HSE06 gives a (101)-oriented surface of Ra2TeF2 in I4/mmm, tetragonal (film thickness 8.5 Å) a theoretical minimum direct band gap of 2.074 eV.
HISS+SOC gives Na2HOBr in P21/m, monoclinic a theoretical minimum direct band gap of 5.327 eV and a mh* (harmonic average over directions) of 0.933 m_e.
HSE06+D3(BJ) gives a two-dimensional (2D) nanosheet of HfSSe in P21/m, monoclinic (1 ML) a theoretical minimum direct band gap of 1.558 eV.
optB88-vdW predicts that a (10-11)-oriented surface of Ca2BaP2 in P-3m1, trigonal (film thickness 3.6 Å) has a theoretical minimum direct band gap of 1.426 eV.
r2SCAN+D3(BJ) gives a sheet of orthorhombic SiAs2 in Pbam (3 layers) a theoretical minimum direct band gap of 1.389 eV.
HSE06+D3(BJ) gives Mo4WS5Se5 in Cm, monoclinic a theoretical minimum direct band gap of 1.893 eV.
HSE06 gives TaO2 in P21/c, monoclinic a theoretical minimum direct band gap of 1.471 eV. In the lab, TaO2 (P42/mnm) shows a band gap of 0.3 eV (film, spectroscopic ellipsometry).
GW (G₀W₀@r2SCAN) gives the (001) surface of SrO2 in Immm (9.7 Å film) (remark: doubtful) a theoretical minimum direct band gap of 4.462 eV.
TASK gives Sn2NiRuTa2 in I-42d, tetragonal a theoretical minimum direct band gap of 0.838 eV.
HISS predicts that a (11-20)-oriented surface of ZnSe in R3m, rhombohedral (film thickness 4.0 Å) has a theoretical minimum direct band gap of 3.944 eV. As measured, ZnSe (F-43m) has a band gap of 2.7 eV (p-type).
HSE06+D3 predicts that a sheet of SiTe in Cmc21 (3 layers) has a theoretical minimum direct band gap of 1.133 eV.
HSE06+D3 gives a sheet of C3N2H4I in C2/m (1 layer) a theoretical minimum direct band gap of 3.742 eV.
HSE06 gives a (100)-oriented surface of Al4GaPSb4 in Imm2, orthorhombic (film thickness 4.3 Å) a theoretical minimum direct band gap of 2.193 eV.
HSE06 gives a (100)-oriented surface of Au3Rb5O2 in Pbam, orthorhombic (film thickness 7.3 Å) a theoretical minimum direct band gap of 1.938 eV.
LDA predicts that ordered InSe0.75S0.25 in Pm, monoclinic has a theoretical minimum direct band gap of 0.320 eV.
HISS gives CsAuF6 in R-3 a theoretical minimum direct band gap of 5.577 eV.
r2SCAN+D3(BJ) predicts that a sheet of TiSnS3Se in Pm (1 layer) has a theoretical minimum direct band gap of 0.733 eV.
PBEsol predicts that a (010)-oriented surface of InZnNO in Pmc21, orthorhombic (film thickness 17.4 Å) has a theoretical minimum direct band gap of 0.330 eV.
HSE03 predicts that wolframite-type ScTaO4 in P2/c has a theoretical minimum direct band gap of 5.572 eV.
PBEsol gives a (100)-oriented surface of Ca2AsH in P4/nmm, tetragonal (film thickness 6.5 Å) a theoretical minimum direct band gap of 1.369 eV.
r2SCAN predicts that a (101)-oriented surface of Zn2GeTe4 in I-42m, tetragonal (film thickness 5.3 Å) has a theoretical minimum direct band gap of 1.650 eV.
r2SCAN predicts that a (010)-oriented surface of barytocalcite CaBaC2O6 (film thickness 7.8 Å) has a theoretical minimum direct band gap of 4.606 eV.
HLE17 gives In4HgP4S in R3m, rhombohedral a theoretical minimum direct band gap of 0.821 eV.
LDA+U predicts that a (001)-oriented surface of Pb2UTeO8 in P21/c, monoclinic (film thickness 7.9 Å) has a theoretical minimum direct band gap of 2.607 eV.